DFT results

As measured, YbCu2 (Imma) has a volume of 18.22 Å³/atom (diffraction). At the PBEsol level, YbCu2 [Fd-3m] shows an average volume per atom of 15.4 Å^3/atom.